* Swarts reagent (SbF3) [Ama2]: hybrid DFT (HSE06) theoretical minimum direct energy gap 6.36 eV
* BrOTl [C2/m]: hybrid DFT (HSE06) theoretical minimum direct energy gap 1.36 eV
* Li4MoO5 [Cc]: hybrid DFT (HSE06) theoretical minimum direct energy gap 3.89 eV
* NaNbSTe [P63mc]: hybrid DFT (HSE06) theoretical minimum direct energy gap 1.48 eV
* KCuIn2S4 [I-4m2]: DFT (r2SCAN) theoretical minimum direct energy gap 0.68 eV
* CdBr2 [Cmcm]: HSE06+D3 theoretical minimum direct energy gap 3.65 eV, calculated density 4.82 g/cm3, E_hull (compound itself excluded from the hull) 79 meV atom⁻¹; vs experiment: CdBr2 (R-3m): band gap = 4.5 eV, density = 5192 kg/m³ (298 K)
* GeIr2SSe2 [P21]: r²SCAN+rVV10 theoretical minimum direct energy gap 0.96 eV
* NaPb2S4Sb [C2]: hybrid DFT (HSE06) theoretical minimum direct energy gap 0.73 eV
* LuPO4 [R-3c], no spin: DFT (r2SCAN) theoretical minimum direct energy gap 5.23 eV; vs experiment: LuPO4 (I41/amd): optical gap = 8.6 eV (host exciton creation energy)
* KLaSe3 [Pmmn]: hybrid DFT (HSE06) theoretical minimum direct energy gap 2.27 eV
* ThMo2O8 [I4/m]: DFT (r2SCAN) theoretical minimum direct energy gap 4.00 eV
* Nb2O10TiU [Fddd]: hybrid DFT (HSE06) theoretical minimum direct energy gap 4.21 eV
* aluminium orthovanadate (AlVO4) [Fd-3m]: DFT (r2SCAN) theoretical minimum direct energy gap 3.34 eV
* DyNaO6Ti2 [R3]: hybrid DFT (HSE06) (remark: 4f levels left out) theoretical minimum direct energy gap 4.65 eV
* Ge3I5TeTl [P3m1]: hybrid DFT (HSE06) theoretical minimum direct energy gap 1.28 eV
* GeH6K2Pb [Pm]: r²SCAN+rVV10 theoretical minimum direct energy gap 2.76 eV
* As4Ga4TeZn [Imm2]: hybrid DFT (HSE06) theoretical minimum direct energy gap 1.32 eV
* As2Mg4Se [R-3m]: hybrid DFT (HSE06) theoretical minimum direct energy gap 2.05 eV
* AlBO3 [R-3c]: hybrid DFT (HSE06) theoretical minimum direct energy gap 7.17 eV
* K2O3Pb2 [R-3m]: hybrid DFT (HSE06) theoretical minimum direct energy gap 2.37 eV
* CrS2Tl [R3m]: r²SCAN+rVV10 theoretical minimum direct energy gap 1.24 eV
* F2O3SnW [P1]: hybrid DFT (HSE06) theoretical minimum direct energy gap 3.63 eV
* GeAs2S [Pmn21]: hybrid DFT (HSE06) theoretical minimum direct energy gap 0.95 eV
* lithium hydride (LiH) [P63/mmc]: DFT (r2SCAN) theoretical minimum direct energy gap 4.25 eV
* Cs2LiNbO4 [Cmc21]: r²SCAN+rVV10 theoretical minimum direct energy gap 5.01 eV
* wurtzite Ge0.5Si0.5: hybrid DFT (HSE06) theoretical minimum direct energy gap 1.06 eV, calculated density 3.91 g/cm3, E_hull (compound itself excluded from the hull) 32 meV atom⁻¹
* La2ThO4F2 [P-3m1]: hybrid DFT (HSE06) theoretical minimum direct energy gap 6.08 eV
* BaGa2Te4 [Cccm]: r²SCAN+rVV10 theoretical minimum direct energy gap 0.89 eV
* Na2CuAlP2 [Ibam]: hybrid DFT (HSE06) theoretical minimum direct energy gap 2.16 eV
* CNNbO3 [C2]: hybrid DFT (HSE06) theoretical minimum direct energy gap 3.52 eV
* B2LaN3 [P-62m]: hybrid DFT (HSE06) theoretical minimum direct energy gap 2.53 eV
* Zr3O4F4 [P-43m]: hybrid DFT (HSE06) theoretical minimum direct energy gap 5.76 eV